Computed values

According to RPBE, the (11-21) surface plane of TmMgAu (space group P-62m, hexagonal) (remark: on the TmAu side of (11−21), next to Mg and Tm) has a RPBE energy of H2 fragments coadsorbed on neighboring sites of -0.97 eV.

According to DFT (r2SCAN), the (10-17) surface of PtAg6 (space group R-3m) has a work function of 4.48 eV.

According to DFT (r2SCAN), Sr3Cu2Ge3 (space group Cmcm, orthorhombic) has a crystallographic density Dx of 5.14 g/cm^3, a formation energy with respect to competing phases of 36 meV/atom, a cohesive energy of 3.60 eV/atom and a density of states at the Fermi level of 0.54 per eV per atom.

At the DFT (r2SCAN) level, Ba16GaAl31O64 (space group P1, triclinic) shows a total magnetic moment per atom of 0.00 μ_B/atom.

According to DFT (r2SCAN), La5B4N9 (space group Pbcm, orthorhombic) has a crystallographic density Dx of 6.01 g/cm^3, a formation energy with respect to competing phases of 3 meV/atom and a cohesive energy of 6.43 eV/atom. When La5B4N9 (orthorhombic) is measured, the density is 6 g/cm³ (single crystal, X-ray density).

At the r2SCAN+rVV10 level, the (111) surface plane of Rb3BP2 (space group C2/c, monoclinic) shows a surface energy per unit area of 0.31 J/m2.

According to DFT (r2SCAN), Nd3CuGe2 (space group Pnma) has a bulk modulus B of 69 GPa.

According to DFT (r2SCAN), Sc3Ge2 (space group P4/mbm, tetragonal) has a bulk modulus B of 92 GPa.

According to r2SCAN+rVV10, GeSiTe3 (space group P-1) has a bulk modulus B of 14 GPa.

At the DFT (r2SCAN) level, the (101) surface plane of ScFeSi (space group Pnma, orthorhombic) shows an adsorption energy E_ads of F at the r2SCAN level of -2.531 eV.

According to r2SCAN+rVV10, the (10-12) surface plane of Dy3CuSnSe7 (space group P63, hexagonal) has a surface energy per unit area of 0.73 J/m2.

At the r2SCAN+rVV10 level, the (-111) surface plane of Hg8Zn3TiTe12 (space group P1, triclinic) shows a surface energy per unit area of 0.32 J/m2.

According to hybrid DFT (HSE06), Ag2HgGeSe2S2 (space group Pmn21) has a total magnetic moment per atom of 0.00 μ_B/atom.

At the DFT (r2SCAN) level, Ta6NbW3 (space group P4/mmm, tetragonal) shows a mean atomic volume of 17.3 Å³ per atom.

According to hybrid DFT (HSE06), Ba4InSbO8 (space group Cmmm, orthorhombic) has a calculated band gap of 4.21 eV.

According to hybrid DFT (HSE06), Ni7InS16 (space group R-3) has a calculated band gap of 0.00 eV.

At the DFT (r2SCAN) level, Ni2BeSi (space group Fm-3m, cubic) shows a crystallographic density Dx of 6.55 g/cm^3, a formation energy with respect to competing phases of -26 meV/atom, a cohesive energy of 4.96 eV/atom and a density of states at the Fermi level of 0.39 per eV per atom.

According to hybrid DFT (HSE06), AgIrF6 (space group R-3, rhombohedral) has a calculated Eg^dir of 1.39 eV.

According to hybrid DFT (HSE06), EuMoO4 (space group I41/a) has a mean atomic volume of 14.7 Å³ per atom.

According to DFT (r2SCAN), ZrCrSi (space group Pnma, orthorhombic) has a heat of formation of -0.63 eV/atom.

At the r2SCAN+rVV10 level, WAs2Te2O10 (space group C2/c, monoclinic) shows a crystallographic density Dx of 6.24 g/cm^3, a formation energy with respect to competing phases of 115 meV/atom and a cohesive energy of 4.59 eV/atom.

At the DFT (r2SCAN) level, Sr3Ta4O12 (space group Im-3m, cubic) shows a heat of formation of -3.23 eV/atom.

According to DFT (r2SCAN), BaMn2Ru4O11 (space group P63mc, hexagonal) has a mean atomic volume of 11.3 Å³ per atom.

At the DFT (r2SCAN) level, the (211) surface of ScZr3N (space group Pm-3m) shows a surface energy per unit area of 1.83 J/m2.

According to RPA, on RPBE's structures, the (10-11) surface plane of ZrNiAl (space group P-62m, hexagonal) (sites: 1) has an adsorption energy of CH3 in the random phase approximation of -0.33 eV.

At the DFT-PBEsol level, TaNbW (space group Fmm2, orthorhombic) shows a crystallographic density Dx of 15.05 g/cm^3, a formation energy with respect to competing phases of 37 meV/atom and a density of states at the Fermi level of 0.96 per eV per atom.

At the DFT (r2SCAN) level, TaS5 (space group P21/m) shows a modulus of rigidity of 14 GPa and a modulus of elasticity in tension of 36 GPa.

According to r2SCAN+D4, NbTeSe (space group P3m1, trigonal) (without spin polarization) has a crystallographic density Dx of 6.69 g/cm^3 and a density of states at the Fermi level of 0.724 per eV per atom.

According to r2SCAN+rVV10, CaCo2Si2 (space group I4/mmm, tetragonal) has a mean atomic volume of 14.7 Å³ per atom.

At the r2SCAN+rVV10 level, a neutral Te vacancy in KInTe2 (space group I4/mcm, tetragonal) (Te-rich) shows an energy of formation of 2.31 eV.

At the DFT (r2SCAN) level, OsSe2 (space group Pa-3) shows a mean atomic volume of 17.8 Å³ per atom. In experiments on it, the volume is 17.52 Å³/atom (diffraction).

According to DFT (r2SCAN), Pb2CrO5 (space group C2/m) has a bulk modulus B of 41 GPa.